Simulation summary

- Pb2CdSe3 [Immm]: PET-OMat-S (machine-learned potential) incompressibility 48 GPa
- Hg2Cd3S2Se3 [R3m]: Stillinger-Weber (force field) incompressibility 57 GPa
- AgTlSe2 [R-3m]: PET-OMat-S (machine-learned potential) incompressibility 45 GPa
- β-tin nitride [P63/m]: r2SCAN meta-GGA incompressibility 126 GPa; vs measured: Sn3N4 (Fd-3m): bulk modulus 158 GPa (powder, high-pressure X-ray diffraction in argon)
- rock-salt LaN [Fm-3m]: DFT (PBEsol) incompressibility 129 GPa; vs measured: bulk modulus 135 GPa (rocksalt (B1), powder, 300 K, high-pressure XRD)
- HfZr [P-6m2]: SevenNet-l3i5 (machine-learned potential) incompressibility 98 GPa
- HfPtS2Se2 [Pm]: PET-OMAD-S+D3(BJ) (machine-learned potential) incompressibility 55 GPa
- δ-tantalum nitride: SCAN incompressibility 362 GPa; vs measured: TaN (P-6m2): bulk modulus 351 GPa (powder, in situ high-pressure X-ray diffraction)
- RuNi3Si8 [R-3m]: MACE-MPA-0 (machine-learned potential) incompressibility 158 GPa
- BaPd2Bi2 [P4/mmm]: DFT (PBE) incompressibility 48 GPa
- WMoN2 [P63/mmc]: PET-OMat-S (machine-learned potential) incompressibility 378 GPa
- Ga2Al4PAs5 [P3m1]: DFT (PBEsol) incompressibility 74 GPa